First-principles data

According to EAM (force field), the (11-20) surface of NiAg2Al5 (R3m) (7.1 Å film) (remark: doubtful: the cells may differ in a second way, such as a distortion that only some of them made, so their differences needn't come from the stated change) has a surface formation energy of 1.1 J/m^2.
According to GAM, Na substituting for Ta in TaS2 (R-3m) (1 in 8) (remark: doubtful: it includes the strain energy of another functional's geometry) has an energy of substitution of 1.6 eV.
According to r²SCAN+SOC, monoclinic La₄AsPSe₂ (C2) has a computed electronic band gap of 0.0 eV.
When CaCrO4 (I41/amd) is measured, the volume is 13.89 Å³/atom (diffraction). At the GGA-PBEsol level, CaCrO4 (Imma) shows a mean atomic volume of 14 Å^3/atom.
According to OFR2, BaSrPt4GeSb3 (I212121) (remark: doubtful: it includes the strain energy of another functional's geometry) has a formation energy of -0.8 eV atom⁻¹.
According to GGA-PBEsol, Ag substituting for Cu in Co4Cu (P-6m2) (25% Ag) has a D(E) averaged from about 0.4 eV below to about 0.4 eV above EF of 0.942 states/eV per atom, a spin polarization around the Fermi energy of -50.64 %, a cell spin magnetic moment of 25.08 Bohr magnetons and a max. atomic spin moment ms of 1.643 Bohr magnetons.
According to GGA-PBEsol, a neutral Fe vacancy (next to 4 Fe and 8 Pd) in Fe3Pd5 (Cmmm) (32-atom cell) has a D(E) averaged from about 0.4 eV below to about 0.4 eV above EF of 0.865 states/eV per atom, a spin polarization around the Fermi energy of -56.84 %, a cell spin magnetic moment of 40.75 Bohr magnetons and a max. atomic spin moment ms of 3.216 Bohr magnetons.
According to GGA-PBEsol, the (100) surface of Cd5S2Se3 (C2) (4.7 Å film) has an electron affinity of 4.5 eV.